Calculated properties

Formula	Space group	Case	Method	Remark	Result	lab value
monoclinic scandium gallium indium sulfide (ScGaIn$_2$S$_6$)	Pm, No. 6	-	DD-RSH-CAM	-	computed minimum direct band gap 2.882 eV	-
orthorhombic tungsten tantalum carbide (WTa$_5$C$_6$)	C222, No. 21	-	PET-OMat-S (machine-learned potential)	without LO-TO splitting	highest optical phonon frequency at Γ 690 cm-1	-
Al4P3N	Pm-3m	-	DFT (LDA)	-	formation enthalpy -0.31 eV atom⁻¹	-
monoclinic vanadium chromium selenide (VCrSe$_4$)	P2/m, No. 10	-	rVV10	doubtful: two programs disagree under rVV10	magnetic moment per atom 0.27 μB/atom	-
trigonal intermetallic MgYIr$_2$Ga$_2$	P-3m1, No. 164	-	DFT (PBEsol)	-	average volume per atom 17.2 A^3/atom	-
rhombohedral intermetallic NiAuIn$_2$	R3m, No. 160	-	AM05	doubtful: it includes the strain energy of another functional's geometry	formation enthalpy 0.15 eV atom⁻¹	-
tetragonal intermetallic Ir$_4$NiAu	P4/mmm, No. 123	-	r2SCAN+rVV10	-	formation enthalpy 0.17 eV atom⁻¹	-
monoclinic francium sodium chloride (Fr$_2$Na$_3$Cl$_5$)	C2/m, No. 12	-	DFT (PBEsol)	-	formation enthalpy -1.86 eV atom⁻¹	-
Li2PbCl4	C2/m	-	DD-RSH-CAM+SOC	-	computed minimum direct band gap 6.037 eV	-
monoclinic NaHS	P2$_1$/m, No. 11	-	CAM-B3LYP	-	computed minimum direct band gap 7.256 eV	-
MgAl2O4 spinel	Fd-3m	+1.6% uniaxial strain along [110]	DFT (PBEsol)	without LO-TO splitting	highest optical phonon frequency at Γ 740 cm-1	unstrained MgAl2O4 (cubic spinel, Fd-3m): highest zone-centre phonon = 768 cm⁻¹ (single crystal, confocal Raman)
tetragonal magnesium lanthanum nickel silicide (MgLaNiSi$_2$)	I-4m2, No. 119	-	MACE-MPA-0 (machine-learned potential)	-	lowest Γ-point phonon frequency excluding acoustic modes (imaginary reported as negative) 105.8 cm-1	-
wurtzite CdS	P63mc	+2% uniaxial strain along [11-20]	DFT (PBEsol)	-	energy relative to the unstrained structure 1.374 meV per atom; uniaxial tensile stress (negative in compression) 0.971 GPa	-
monoclinic CdGe$_2$Br$_6$	C2/m, No. 12	-	DD-RSH-CAM+SOC	-	computed minimum direct band gap 3.937 eV	-
hexagonal intermetallic SrMg$_3$Cu$_2$	P6/mmm, No. 191	constrained to the SrMg$_3$Ag$_2$ lattice	TPSS	-	near-Fermi-level density of states (DOS, window half-width ≈ 0.2 eV) 0.527 states/eV per atom	-
monoclinic InAl$_4$SbP$_4$	Cm, No. 8	-	hybrid DFT (HSE06)	-	average volume per atom 23.0 A^3/atom	-
rhombohedral MgCd$_3$S$_2$Se$_2$	R3m, No. 160	-	WC	doubtful: the gap is so narrow that the bands may be crossed or inverted	computed minimum direct band gap 0.380 eV	-
hexagonal intermetallic NiAg$_2$Sn$_2$	P-6m2, No. 187	constrained to the NiCu$_2$Sn$_2$ lattice	hybrid DFT (HSE06)	-	lowest Γ-point phonon frequency excluding acoustic modes (imaginary reported as negative) 95.59 cm-1	-
monoclinic Mg$_2$SiGeO$_6$	C2/m, No. 12	-	SCAN+rVV10	-	average volume per atom 8.5 A^3/atom	-
trigonal rubidium silver selenide (RbAg$_3$Se$_2$)	P-3m1, No. 164	-	DFT (PBEsol)	-	ε$_s$ 8.1	-
rhombohedral ZrSHCl	R3m, No. 160	-	PET-OMat-S+D3(BJ) (machine-learned potential)	-	modulus of rigidity (Hill average) 27.52 GPa; VRH Young's modulus 70.01 GPa; C11 179.5 GPa; C12 57.94 GPa; C13 8.40 GPa; C33 52.73 GPa	-
GePtO4	I41md	-	HSEsol	without LO-TO splitting	highest optical phonon frequency at Γ 887 cm-1	-
monoclinic TaNbO$_2$Br$_4$I$_2$	Cm, No. 8	uniaxial [001] strain of -0.8%	r2SCAN+D3(BJ)	-	average volume per atom 27.9 A^3/atom	-
tetragonal strontium calcium gallium nitride (Sr$_2$CaGaN$_3$)	P4/mmm, No. 123	[110], [001] shear strain component = +3.6%	PET-OMat-S (machine-learned potential)	-	lowest Γ-point phonon frequency excluding acoustic modes (imaginary reported as negative) 22.64 cm-1	-